We ran HSE06 on tetragonal Pb3 Se4 Sn1 [#123] (+2.4% uniaxial strain along [110]) and found that its theoretical Eg (direct) is 0.436 eV.
We ran r²SCAN0 on trigonal Cd2 Mg1 Se3 [#156] (+4.5% uniaxial strain along [1-100]) and found that its theoretical Eg (direct) is 2.836 eV.
We ran r2SCAN on monoclinic Ru6 Ta5 Ti1 [#10] (-2% biaxial strain in the (010) plane) and found that its atomic volume is 15.2 Å³ per atom.
We ran PET-OMat-S (machine-learned potential) on a sheet of S2 Se2 Sn1 Zr1 (+2% uniaxial strain along a shortest lattice vector) and found that its energy relative to the unstrained structure is 2.804 meV per atom and its uniaxial stress (tension positive) is 1.067 N/m.
When monoclinic C5 Ge3 Si7 Sn1 [#6] (-0.75% biaxial strain in the (010) plane) is calculated with PBEsol, the length of lattice vector a is 6.085 Å, the cell parameter along the b axis is 3.183 Å, the c lattice constant is 11.37 Å, the crystallographic density Dx is 4.567 g cm⁻³, the mean distance to the closest neighbouring atom is 2.010 Å and the shortest Ge–X distance (X in the first shell) is 2.265 Å.
We ran PBEsol on Ruddlesden–Popper Sr2FeO3F (+1% biaxial strain in the (001) plane) and found that its total magnetic moment per atom is 0.63 μ_B/atom.
We ran PET-OMat-S (machine-learned potential) on monoclinic Mg1 Pb4 S4 Se1 [#8] and found that its formation energy is -0.68 eV atom⁻¹.
When orthorhombic Ag1 Au1 Ni2 [#25] is calculated with EAM (force field), the arithmetic mean of the Voigt and Reuss shear moduli is 36.70 GPa, the Young's modulus (Voigt–Reuss–Hill average) is 101.1 GPa, the isotropic Poisson ratio (VRH) is 0.378, the polycrystalline P-wave velocity is 3.915 km s⁻¹, the transverse wave speed cT in a polycrystalline solid is 1.736 km s⁻¹ and the Debye temperature from elastic constants is 239.8 K.
We ran HSE06 on tetragonal Hf2 O8 Si1 Zr1 [#119] (+0.75% biaxial strain in the (001) plane) and found that its theoretical band gap is 6.00 eV.
When In3Ga4AlAs8 [Pm] is calculated with PBE, the formation energy is -0.30 eV atom⁻¹.
We ran MACE-MPA-0 (machine-learned potential) on tetragonal O6 Pb2 Ta1 Ti1 [#123] and found that its arithmetic mean of the Voigt and Reuss shear moduli is 70.28 GPa, its Young's modulus (Voigt–Reuss–Hill average) is 183.6 GPa, its elastic constant C11 is 278.4 GPa, its elastic constant C12 is 112.8 GPa, its elastic constant C13 is 104.7 GPa and its elastic constant C33 is 228.7 GPa.
When trigonal Ni2 Ru1 Si6 [#164] is calculated with PBEsol, the formation energy is -0.44 eV atom⁻¹.
We ran PBE on rhombohedral ordered Ga0.5Al1.5O3 [#148] and found that its formation energy is -2.67 eV atom⁻¹.
We ran WC on orthorhombic Al1 B1 Ga1 P3 [#20] (remark: doubtful: it includes the strain energy of another functional's geometry) and found that its formation energy is -0.36 eV atom⁻¹.
We ran PBEsol on orthorhombic Co3 Fe2 Pt1 [#65] and found that its length of lattice vector a is 4.102 Å, its cell parameter along the b axis is 12.16 Å, its c lattice constant is 2.808 Å, its crystallographic density Dx is 11.47 g cm⁻³ and its mean distance to the closest neighbouring atom is 2.410 Å.
We ran r²SCAN+D3(BJ) on GeTiO4 [P63mc] (remark: without LO-TO splitting) and found that its top zone-centre optical mode is 1058 1/cm.
When orthorhombic Hf1 O2 [#29] is calculated with PBEsol, the atomic volume is 11.0 Å³ per atom. Experiment gives Hf1 O2 (P21/c) a volume of 11.53 Å³/atom (diffraction).
We ran SCAN on tetragonal F4 Fe1 Rb1 [#123] (+3% biaxial strain in the (001) plane) and found that its largest local magnetic moment (spin contribution) is 4.202 μB.
We ran LDA on tetragonal In2 N1 Sb1 [#115] and found that its elastic constant C11 is 41.45 GPa, its elastic constant C12 is 108.0 GPa, its elastic constant C13 is 71.97 GPa, its elastic constant C33 is 76.48 GPa and its elastic constant C44 is 15.31 GPa.
When Er2Fe3CoSi4 [P-4m2] is calculated with PBE, the length of lattice vector a is 3.915 Å and the c lattice constant is 9.548 Å.
We ran PBE+D3(BJ) on monoclinic Se4 Sn1 Ti1 [#10] (-3% biaxial strain in the (100) plane) and found that its D(E) averaged from about 0.2 eV below to about 0.2 eV above EF is 0.251 states/eV per atom, its energy relative to the unstrained structure is 13.53 meV per atom and its average in-plane stress (tensile positive) is -3.189 GPa.
We ran revPBE on orthorhombic O9 Pb3 Sn1 Ti2 [#65] (remark: doubtful) and found that its effective mass of electrons is 1.25 m0.
When tetragonal I1 La1 Na1 P1 [#123] (on the lattice of NaLaAsI) is calculated with PBE, the arithmetic mean of the Voigt and Reuss shear moduli is 21.71 GPa, the Young's modulus (Voigt–Reuss–Hill average) is 53.73 GPa, the elastic constant C11 is 79.19 GPa, the elastic constant C12 is 28.77 GPa and the elastic constant C13 is 9.90 GPa.
When tetragonal Si3 Ta1 V4 [#140] is calculated with PET-OMAD-S (machine-learned potential), the bulk modulus is 189 GPa.